(100)-oriented titanium dioxide-II surface (No. 60), 4.5 Å thick film by r2SCAN => E_vac − E_VBM 8.2 eV; vs experiment: TiO2 (phase not stated): ionisation energy 7.3 eV
(010)-oriented orthorhombic osmium diselenide surface (No. 58), 11.9 Å thick film by PW91 => CBM depth below vacuum 4.9 eV
ZnCd3Se4O12 (P-1) by SevenNet-0 (machine-learned potential) => mean atomic volume 14 Å³/atom
tetragonal potassium bifluoride by PBE (remark: doubtful: it includes the strain energy of another functional's geometry) => ΔEf -2.3 eV/atom; vs experiment: formation enthalpy -928.4 kJ/mol (298 K)
SnGe2Si2 (Cm), P substituting for Si (site 3 of 4), 1 in 12 by PW91 (remark: doubtful: it includes the strain energy of another functional's geometry) => substitutional energy 0.2 eV
rhombohedral SeTeZn2 (No. 160) by SCAN => computed largest eigenvalue gap in the neighborhood of the Fermi level 0.960 eV, computed ε(lowest unoccupied) − ε(highest occupied) 0.960 eV; vs experiment: ZnSe0.5Te0.5 (alloy, F-43m): band gap 2.3 eV
tetragonal diindium pentatelluride (No. 87) by PBE => mean atomic volume 37 Å³/atom; vs experiment: In2Te5 (C2/c): volume 35.19 Å³/atom (diffraction)
(100)-oriented orthorhombic N2NbTa surface (No. 38), 13.3 Å thick film by PBE => work function φ 4.2 eV
rhombohedral AsGa2In3Sb4 (No. 160), Pb(In) center (site 1 of 3), Pb doping level: 16.7% by LDA => D(E) averaged from about 0.4 eV below to about 0.4 eV above EF 0.180 states/eV per atom
monoclinic Br12LiNaNb2 (No. 7) by MACE-MPA-0+D3(BJ) (machine-learned potential) => ΔEf -1.3 eV/atom
cuprite (cuprous oxide), F(O) center, substitution level 1/8 by LDA => cell length a 4.219 angstrom, mean dopant-site bond length (CN = 4) 1.961 angstrom, change in average atomic volume 2.730 %
orthorhombic AuPdSn8 (No. 21) by PBE (remark: doubtful: it includes the strain energy of another functional's geometry) => ΔEf -0.1 eV/atom
trigonal Al4As2PSb (No. 156), neutral v(Al) center (next to 4 As), supercell size: 32 atoms by LDA (remark: doubtful: the moment doesn't fit the electron count, so bands are partly filled on this k-mesh) => net spin magnetic moment per cell 0.790 Bohr magnetons, maximum atom-resolved spin moment 0.442 Bohr magnetons
NbMoS4 (P-6m2) by rVV10 (remark: doubtful: the average over energy may be far from the value at the Fermi level itself, and can even change the other way) => D(E) averaged from about 0.4 eV below to about 0.4 eV above EF 0.372 states/eV per atom
BiSb3Te6, neutral Sb(Te) center (site 4 of 6) in a sheet, 20-atom host supercell, chemical potentials taken from the elemental phases by PBEsol => ΔEf 1.0 eV
(11-20)-oriented trigonal Ge2Si3Sn surface (No. 156), 8.1 Å slab, dangling bonds saturated with H by PBE => E_vac − E_VBM 4.6 eV